formula	symmetry	case	functional	remark	result	observed
In3PAs2	C2221	-	rev-vdW-DF2	-	energy relative to the ordered I-4m2 structure -1.900 meV per atom	-
GeTe	F-43m, No. 216	-	r2SCAN	-	V/N 37.5 Å³/atom	GeTe (Fm-3m): volume = 27.16 Å³/atom (diffraction)
TiO2 (titanium oxide)	P4_2/nmc, No. 137	-	SCAN	-	E_form -3.27 eV per atom	TiO2 (phase not stated): formation enthalpy = -944 kJ/mol (298 K)
Pt3Ni3GeSi2	I-4m2, No. 119	+1.5% biaxial strain in (001), no Poisson relaxation	PBEsol	-	electronic DOS in a window of about ±0.2 eV centered on the Fermi energy 0.355 states/eV per atom; strain energy 8.494 meV per atom; average in-plane stress (tensile positive) 6.148 GPa	-
Rb2N2O3Se2S	Pm	-0.8% biaxial strain in the (001) plane	PBEsol	doubtful	electron effective mass 1.20 mₑ	-
Si5C3Ge2	R3m, No. 160	-	PBEsol	-	unit cell dimension a 3.044 Å; c-axis length 50.48 Å; mass density 3.955 g/cm³; mean NN distance 2.086 Å	-
ordered In0.5Ga1.5O3	Cm, No. 8	+1% biaxial strain in (010), no Poisson relaxation	PBEsol	-	mean NN distance 1.886 Å; shortest Ga nearest-neighbour distance 1.793 Å; maximum distance from Ga to its first-shell neighbors 2.180 Å	-
γ-CuBr	F-43m, No. 216	+1.6% [110] uniaxial strain	LDA	doubtful: the cell may not be fully relaxed	V/N 20.9 Å³/atom	unstrained CuBr (F-43m): volume = 23.03 Å³/atom (diffraction)
GeSi2	Cm, No. 8	+1.6% uniaxial deformation along [010], cell otherwise fixed	PBE	-	calculated direct band gap 0.325 eV	-
LuNbO4 (lutetium niobium oxide)	Cmmm, No. 65	-	SevenNet-l3i5 (machine-learned potential)	-	E_form -3.02 eV per atom	-
Co-Ni-Cu compound CoNi2Cu	C2/m, No. 12	+1% biaxial strain parallel to (001)	PET-OMat-S (machine-learned potential)	-	strain energy 1.846 meV per atom; average in-plane stress (tensile positive) 2.633 GPa	-
Pb3ZrTi2O9 (lead zirconium titanium oxide)	Pm, No. 6	-0.8% biaxial strain parallel to (010)	PBE	doubtful	electron effective mass 1.16 mₑ	-
Ag-Cu-Ni-Sn compound Ag2Cu3NiSn2	Amm2, No. 38	-1% biaxial strain parallel to (001)	LAK	-	electronic DOS in a window of about ±0.2 eV centered on the Fermi energy 0.362 states/eV per atom	-
Al2InGaO6 (aluminum indium gallium oxide)	P-3m1, No. 164	+0.8% biaxial strain parallel to (0001)	PBE	-	unit cell dimension a 3.218 Å; c-axis length 11.89 Å; mass density 5.207 g/cm³; mean NN distance 1.938 Å; shortest Ga nearest-neighbour distance 2.094 Å; maximum distance from Ga to its first-shell neighbors 2.094 Å	-
Ti3Zn	Pmm2	+1.5% biaxial strain in the (001) plane, other dimensions held	WC	-	calculated bandgap energy 0.00 eV	-
cubic ReO3	Pm-3m, No. 221	-	LAK	-	V/N 13.5 Å³/atom	volume = 13.02 Å³/atom (diffraction)